Simulation summary

With r²SCAN+D3(BJ), we obtain for WSSe [P-3m1] a volume per atom of 19.2 Å^3/atom. With HSE06 hybrid DFT, we obtain for CsTaCl6 [F-43m] (remark: doubtful) a volume per atom of 37.4 Å^3/atom. Calculations on As2S2Se [R-3m] (biaxial ε∥ = +0.75%, (0001) plane) with HSE06+D3 yield a volume per atom of 21.3 Å^3/atom. With GGA-PBEsol, we obtain for La2FeAlO6 [C2/m] (+2% biaxial strain in the (001) plane) a volume per atom of 11.7 Å^3/atom. In the lab, PbSe (Fm-3m) shows a volume of 28.67 Å³/atom (298 K, diffraction). Calculations on lead(II) selenide (PbSe) [I4/mmm] with DFT-LDA yield a volume per atom of 27.1 Å^3/atom. Experiment gives BiSI (Pnma) a volume of 29.62 Å³/atom (diffraction). Calculations on demicheleite-(I) (BiSI) [Pnma] with rev-vdW-DF2 yield a volume per atom of 30.9 Å^3/atom. Calculations on La2Li3AlGa4 intermetallic [P-4m2] with GGA-PBEsol yield a volume per atom of 19.6 Å^3/atom. Calculations on the yttrium rhenium platinum silicide Y2RePt3Si4 [P-4m2] (biaxial ε∥ = +4.5%, (001) plane) with HSE06 hybrid DFT yield a volume per atom of 17.8 Å^3/atom.